Calculated properties

When hexagonal Zr5HfN6 (space group P-6m2, No. 187) ((10-10) in-plane biaxial strain of +3.6%) is calculated with r²SCAN, the c is 17.03 Å, the volumetric mass density is 7.879 g/cm3, the mean NN distance is 2.274 Å, the minimum distance from Hf to its nearest neighbors is 2.249 Å, the largest Hf–ligand distance in the first coordination shell is 2.334 Å and the lattice strain perpendicular to the (10-10) planes is -1.815 %.

We ran r²SCAN on monoclinic Bi2Sn4Cu5Au (space group Cm, No. 8) ((001) in-plane biaxial strain of -1.5%) and found that its calculated VBM–CBM gap is 0.00 eV.

When tetragonal TiMoN2 (space group P4/mmm, No. 123) is calculated with PBE (remark: doubtful: it includes the strain energy of another functional's geometry), the formation energy is -0.88 eV per atom.

We ran PBEsol on orthorhombic Mo5Ta3 (space group Pmmm, No. 47) ((010) in-plane biaxial strain of +3%) and found that its volume per atom is 16.6 A^3/atom.

When monoclinic In6PAs4Sb (space group Pm, No. 6) ((001) in-plane biaxial strain of -2%) is calculated with r²SCAN, the largest As–ligand distance in the first coordination shell is 2.659 Å and the lattice strain perpendicular to the (001) planes is 1.198 %.

We ran r²SCAN on triclinic ReMn2CoO6 (space group P-1, No. 2) and found that its magnetization M is 0.20 μB/atom.

When BiAgO2 (space group R-3m) is calculated with PBEsol, the volumetric mass density is 7.984 g/cm3, the mean NN distance is 2.121 Å, the length of lattice vector a is 3.645 Å, the c is 18.92 Å and the Bi-site bond length averaged over the 6 nearest neighbours is 2.384 Å.

When tetragonal ZrAu2CaSe4 (space group I-4m2, No. 119) is calculated with PET-OMAD-S (machine-learned potential), the volume per atom is 22.9 A^3/atom.

When cubic LaAlO3 (space group Pm-3m) is calculated with GW (G0W0 from PBE), the calculated direct band gap is 4.794 eV. In the lab, LaAlO3 (R-3c) shows a band gap of 5.6 eV (single crystal, optical measurement).

We ran r²SCAN on monoclinic VTiTa2C4 (space group C2/m, No. 12) (+2.4% [010] uniaxial strain) and found that its near-Fermi-level density of states (DOS, window half-width ≈ 0.2 eV) is 0.406 states/eV per atom.

We ran LDA on a sheet of Ga2Se2Te and found that its near-Fermi-level density of states (DOS, window half-width ≈ 0.2 eV) is 0.267 states/eV per atom.

When tetragonal TiPbO3 (+1.2% [001] uniaxial strain) is calculated with PBE, the strain energy per atom is 0.195 meV/atom and the σ (uniaxial, tension positive) is 0.359 GPa.

We ran WC on tetragonal PbZrSr2O6 (space group P4/mmm, No. 123) and found that its bulk modulus B_0 is 141 GPa.

When Ba2SrTi3O9 (space group P4/mmm) (-3% uniaxial strain along [100]) is calculated with r²SCAN, the strain energy per atom is 10.66 meV/atom and the σ (uniaxial, tension positive) is -9.255 GPa.

When Mg6Zn2AlN (space group P4/mmm) is calculated with PBE, the lowest q = 0 optical phonon frequency ν_opt (minus sign if imaginary) is -156.8 cm⁻¹.

We ran revPBE+D3(BJ) on orthorhombic AlInPSb (space group Pmm2, No. 25) ((001) in-plane biaxial strain of +2%) (remark: without LO-TO splitting) and found that its highest optical phonon frequency at Γ is 371 cm⁻¹.

When delafossite InAgO2 (space group R-3m) is calculated with PBEsol, the lowest q = 0 optical phonon frequency ν_opt (minus sign if imaginary) is 84.21 cm⁻¹.

We ran HSE06 on orthorhombic AlGaIn2As4 (space group Pmm2, No. 25) ((100) in-plane biaxial strain of -2.4%) and found that its calculated VBM–CBM gap is 1.15 eV.

When zincblende BP (-3% [110] uniaxial strain) is calculated with GW (G0W0 from PBEsol), the calculated VBM–CBM gap is 1.56 eV. Experiment gives unstrained BP (zincblende, F-43m) a band gap of 2.1 eV (300 K).

We ran PBE+D3(BJ) on WMo3S5Se3 (space group Cm) (-1.5% biaxial strain in the (100) plane) and found that its calculated VBM–CBM gap is 0.78 eV.

When cubic Zn3V (space group Pm-3m, No. 221) is calculated with PBE, the near-Fermi-level density of states (DOS, window half-width ≈ 0.2 eV) is 0.499 states/eV per atom, the mean carrier speed at the Fermi energy is 3.611 10⁵ m/s, the VRH shear modulus G is 67.35 GPa, the Hill-averaged Young's modulus is 170.2 GPa, the elastic constant C11 is 179.7 GPa and the elastic constant C12 is 90.08 GPa.

When cubic PtW3 (space group Pm-3m, No. 221) is calculated with PBE, the elastic constant C44 is 184.6 GPa, the VRH Poisson's ratio is 0.321, the polycrystalline P-wave velocity is 4.861 km/s, the polycrystalline transverse sound velocity is 2.494 km/s and the Debye temperature from elastic constants is 330.9 K.

We ran rev-vdW-DF2 on Hf3Al3C5 (space group P63/mmc) (remark: doubtful: it includes the strain energy of another functional's geometry) and found that its formation energy is -0.70 eV per atom.

When monoclinic SnMgGe2N4 (space group Cm, No. 8) (pressure: 20 GPa) is calculated with PET-MAD-S 1.6 (machine-learned potential), the volume per atom is 11.7 A^3/atom.